Calculated properties

r²SCAN run on monoclinic AlZnNi4 (space group #12) finished: volume per atom = 11.2 Å³/atom
r²SCAN run on cubic ZnRuNb6 (space group #200) finished: volume per atom = 17.0 Å³/atom
r2SCAN+rVV10 run on triclinic ReAg2CsBr8 (space group #2) finished: volume per atom = 30.3 Å³/atom
r²SCAN run on hexagonal RuLa (space group #194) finished: volume per atom = 25.5 Å³/atom
r²SCAN run on triclinic W3MgK4O12 (space group #2) finished: volume per atom = 17.6 Å³/atom [measured: volume 17.53 Å³/atom (293 K, diffraction)]
r²SCAN run on tetragonal PdKCsH4 (space group #119) finished: volume per atom = 22.2 Å³/atom
r2SCAN+rVV10 run on monoclinic RbGeSbS4 (space group #14) finished: volume per atom = 27.4 Å³/atom
r²SCAN run on Ni4Sn3Sb9 (space group Cm) finished: volume per atom = 23.9 Å³/atom
r2SCAN+U run on hexagonal NpLaCl6 (space group #174) finished: volume per atom = 26.5 Å³/atom
r2SCAN+U run on monoclinic Ga2CuCaBa2F14 (space group #15) finished: volume per atom = 13.4 Å³/atom
r²SCAN run on orthorhombic Al9Cu4La11 (space group #65) finished: volume per atom = 25.4 Å³/atom
r²SCAN run on monoclinic InCuSr (space group #11) finished: volume per atom = 26.8 Å³/atom
r²SCAN run on tetragonal PdOsLu2 (space group #123) finished: volume per atom = 19.0 Å³/atom
r²SCAN run on BaCo2Ga2 (space group Fddd) finished: volume per atom = 20.1 Å³/atom
r²SCAN run on monoclinic Ti3Mn2S8 (space group #12) finished: volume per atom = 19.1 Å³/atom
r²SCAN run on tetragonal SnGa3Pt4La2 (space group #115) finished: volume per atom = 20.3 Å³/atom
r2SCAN+rVV10 run on triclinic TaP4S4Cl5 (space group #2) finished: volume per atom = 25.1 Å³/atom
r2SCAN+rVV10 run on Tl2PbZrSe4 (space group C2/c) finished: volume per atom = 28.1 Å³/atom [measured: volume 27.93 Å³/atom (296 K, diffraction)]
r²SCAN run on Ir3Ga2S2 (space group R-3m) finished: volume per atom = 16.1 Å³/atom
r2SCAN+rVV10 run on orthorhombic CrCoRb2S4 (space group #70) finished: volume per atom = 25.6 Å³/atom
r²SCAN run on Ir2CuZn5 (space group I4/mmm) finished: volume per atom = 13.3 Å³/atom
r2SCAN+rVV10 run on rhombohedral PbK3Rb3I8 (space group #166) finished: volume per atom = 47.9 Å³/atom
r2SCAN+rVV10 run on monoclinic MnAg5Cl12 (space group #12) finished: volume per atom = 23.1 Å³/atom
r2SCAN+U+rVV10 run on monoclinic Fe2TeO3Cl2 (space group #11) finished: volume per atom = 16.9 Å³/atom